Simulation summary

(1 1 0) CoFe2V surface in P4/mmm, film thickness 6.1 Å | MACE-MPA-0 (machine-learned potential) | surface energy: 2.48 J/m²
ZrMoN2 in P-6m2, (11-20) surface, 4.4 Å film | GGA-PBEsol | mean distance to the nearest neighbour: 2.084 Å | distance between the film's outermost nuclei: 3.004 Å | shortest distance between two atoms: 2.004 Å
PdNiGeSi in Pmc21 | DFT-LDA | theoretical band gap: 0.00 eV
(11-20) Cu2InSb surface in P-6m2, film thickness 12.6 Å | AM05 | surface energy: 1.01 J/m²
ThCd3 in P63/mmc, (0001) surface, 4.9 Å film | r²SCAN | work function: 3.91 eV
Al2NP in R3m, (11-20) surface, 3.4 Å film | PET-OMAD-S (machine-learned potential) | surface energy: 0.55 J/m²
ZrHfN2 in P4/mmm | GGA-PBE | volume: 11.9 Å³ per atom
Ti4C3N in Pm-3m, neutral missing N atom (v_N), relative to the pure elements, supercell of 32 atoms | SevenNet-0 (machine-learned potential) | defect formation energy: 2.54 eV
W4SSe7 in P3m1, neutral missing Se atom (v_Se) (site 3 of 7), simulation box of 36 atoms | HSE06@PBE | theoretical widest gap near the Fermi level: 1.089 eV | theoretical gap between filled and empty levels: 1.089 eV
(1 0 1) CoSc2 surface in I4/mcm, film thickness 6.3 Å | r²SCAN | density of states within about 0.2 eV of the Fermi level: 1.090 states/eV per atom
(1 0 0) W4Ti surface in C2/m, film thickness 19.2 Å | GGA-PBE | theoretical band gap: 0.00 eV
GaS (gallium(II) sulfide) in R-3m, two-dimensional structure, 1L | DFT-LDA | theoretical band gap: 2.31 eV [experimental value: GaS (3-layer polytype, R-3m): band gap 2.55 eV (film, room-temperature photoluminescence)]
YScInN3 in P3m1, (11-20) surface, 10.1 Å film | GGA-PBE | surface energy: 1.85 J/m²
ScSbSTe2 in R3m | DFT-LDA | theoretical band gap: 0.00 eV
(11-20) CuBaP surface in P63/mmc, film thickness 4.2 Å | PW91 | theoretical smallest direct gap: 1.137 eV
LaY3Zr4O14 in R-3m | r²SCAN | energy of formation: -3.85 eV per atom
MnCdTe2 in P-3m1 | PET-OMat-S (machine-learned potential) | bulk modulus: 47 GPa [experimental value: Cd0.5Mn0.5Te (alloy, zincblende, F-43m): bulk modulus 40 GPa (ultrasonic)]
CdHgS2 in P3m1, (11-20) surface, 8.3 Å film | GGA-PBEsol | surface energy: 0.29 J/m²
YSc2N3 in Immm, (010) surface, 7.0 Å film | HSE | theoretical smallest direct gap: 1.264 eV
SnGeSi4O12 in C2 | GGA-PBEsol (remark: doubtful: it includes the strain energy of another functional's geometry) | energy of mixing from GeSi2O6 and SnSi2O6 in the C2 structure: 3.773 meV/atom
Ga2InScO6 in P-3m1, Ge substitutional on Ga (Ge_Ga), 1-in-6 replacement | GGA-PBEsol | theoretical widest gap near the Fermi level: 1.873 eV | theoretical gap between filled and empty levels: 0.000 eV
rutile titanium dioxide in P42/mnm, neutral O interstitial (O_i), 24-site supercell, μ_O at the O-rich limit | PW91 | defect formation energy: 1.89 eV
Hf3S2Se2Te2, neutral missing Hf atom (v_Hf) (next to 1 S, 3 Se and 2 Te) in a sheet, simulation box of 27 atoms | r²SCAN | density of states within about 0.4 eV of the Fermi level: 0.235 states/eV per atom
2H-silicon carbide in P63mc, neutral F in an interstitial position (F_i), 48-site supercell, μ_Si at the Si-rich limit | r²SCAN | defect formation energy: 2.18 eV